Calculated properties

According to AM05, Ba2In2O5 in Ima2 (+1% biaxial strain in the (001) plane) has a calculated smallest direct gap of 0.920 eV. Experimentally, Ba2In2O5 (Ima2) has an optical gap of 2.94 eV (at an unstated temperature, by diffuse reflectance spectroscopy, on a polycrystal).

According to M05, TiNa₂TeO₆ in #146 (-2.4% (0001) biaxial strain) has a calculated smallest direct gap of 5.723 eV.

According to LC-ωPBE, trigonal LN (-1% (0001) biaxial strain) has a calculated smallest direct gap of 10.60 eV. When unstrained LiNbO3 (R3c) is measured, the smallest direct gap is 3.9 eV (single crystal, 298 K, direct transition).

According to HSE, GeSi3C3Sn in Cm has a calculated smallest direct gap of 0.743 eV.

According to DD-RSH-CAM, TiLi₂Cs₂Te₄ in #21 has a calculated smallest direct gap of 3.006 eV.

At the B3PW91 level, ordered Ba₀.₅Ca₀.₅Te in #166 shows a calculated smallest direct gap of 3.381 eV.

According to RS-DDH+SOC, BiCaS₂Br in #12 has a calculated smallest direct gap of 2.684 eV.

At the LC-ωPBE level, cubic perovskite strontium metasilicate (uniaxial ε_[110] = +3%, ε_⊥ = 0) shows a calculated smallest direct gap of 10.56 eV.

According to TASK, BN in P-6m2 (at 4.5 GPa) has a calculated smallest direct gap of 5.909 eV. As measured, BN (hexagonal (h-BN), P63/mmc) has a smallest direct gap of 6.45 eV (film, doped, 300 K, photocurrent excitation spectroscopy).

At the GGA-PBEsol level, ZrBiCuS₄ in #74 (remark: doubtful: the gap is so narrow that the bands may be crossed or inverted) shows a calculated smallest direct gap of 0.285 eV.

According to HSE, Zn₄CdS₃Te₂ in #160 has a calculated smallest direct gap of 1.285 eV.

At the WC level, Pb7STe6 in R-3m shows a calculated smallest direct gap of 0.681 eV.

At the GLLB-SC level, α-silver aluminum oxide (at p = 3 GPa) shows a calculated smallest direct gap of 4.147 eV.

At the HSE level, Y2Se3 in C2/c (on the lattice of Sc2Se3) shows a calculated smallest direct gap of 1.553 eV.

At the MS1 level, Y₂CaGeO₆ in #148 shows a calculated smallest direct gap of 5.240 eV.

According to PBE0-1/3, Al₆As₅Sb in #156 (+3% biaxial strain in (0001), no Poisson relaxation) has a calculated smallest direct gap of 2.482 eV.

At the evGW0@PBEsol level, Ga₇NAs₆ in #146 shows a calculated smallest direct gap of 1.040 eV.

According to GW (G0W0@HSE06), AlGa₃NAs₃ in #25 has a calculated smallest direct gap of 1.091 eV.

At the DD-RSH-CAM level, ordered Sc₀.₂₅Al₀.₇₅N in #156 (+0.5% (0001) biaxial strain) shows a calculated smallest direct gap of 5.074 eV.

At the M08-SO level, Cu2CdSiSe4 in Pmn21 shows a calculated smallest direct gap of 3.708 eV.

According to HISS+SOC, alpha-germanium monotelluride (applied [0001]–[11̄00] shear of +1.5%) has a calculated smallest direct gap of 1.199 eV, an energy relative to the unstrained cell of 0.611 meV/atom and a shear stress of 0.447 GPa.

According to optB88-vdW, Cu₂BaGeS₄ in #152 (+1.6% biaxial strain in (0001), no Poisson relaxation) has a calculated smallest direct gap of 1.148 eV. When unstrained Cu2BaGeS4 (P3121) is measured, the band gap is 2.47 eV (powder).

At the GGA-PBEsol level, wurtzite zinc telluride (uniaxial [112̄0] strain of +1.5%) shows a calculated smallest direct gap of 1.204 eV. When ZnTe (P63mc) is measured, the band gap is 2.3 eV (nanostructure, micro-photoluminescence of single nanowires at room temperature).

According to DD-RSH-CAM, YBa₂AsO₆ in #225 has a calculated smallest direct gap of 6.742 eV.

According to HISS+SOC, orthorhombic perovskite yttrium indate has a calculated smallest direct gap of 5.343 eV.

According to GGA-PBEsol, Cd3HgZn2Te6 in P3m1 (at 1.5 GPa) has a calculated smallest direct gap of 0.327 eV.

At the HSE level, In4AlP5 in R3m (on the lattice of In4AlAs5) shows a calculated smallest direct gap of 1.087 eV. Experimentally, Al0.2In0.8P (P63mc) has a band gap of 1.8 eV (nanostructure, 300 K, broad cathodoluminescence peak assigned to the shell).

According to GGA-PBEsol, SnPb₃O₆ in #148 has a calculated smallest direct gap of 1.391 eV.

According to DFT-LDA, thorium nitride bromide in #129 (remark: doubtful: it relaxed to a cell whose proportions differ from the given one's by over 8%) has a calculated smallest direct gap of 2.337 eV.

According to HSE, AgZn2InO4 in I-42m (-1% uniaxial strain along [110]) has a calculated smallest direct gap of 1.190 eV, an energy relative to the unstrained cell of 0.370 meV/atom and a uniaxial stress, positive in tension of -0.849 GPa.

According to r²SCAN, ZnRb₂GeS₄ in #121 has a calculated smallest direct gap of 3.338 eV.

At the rVV10 level, tin(IV) sulfide in #166 (+1.6% biaxial strain in (0001), no Poisson relaxation) shows a calculated smallest direct gap of 0.877 eV. As measured, unstrained SnS2 (P-3m1) has a smallest direct gap of 2.88 eV (optical measurement).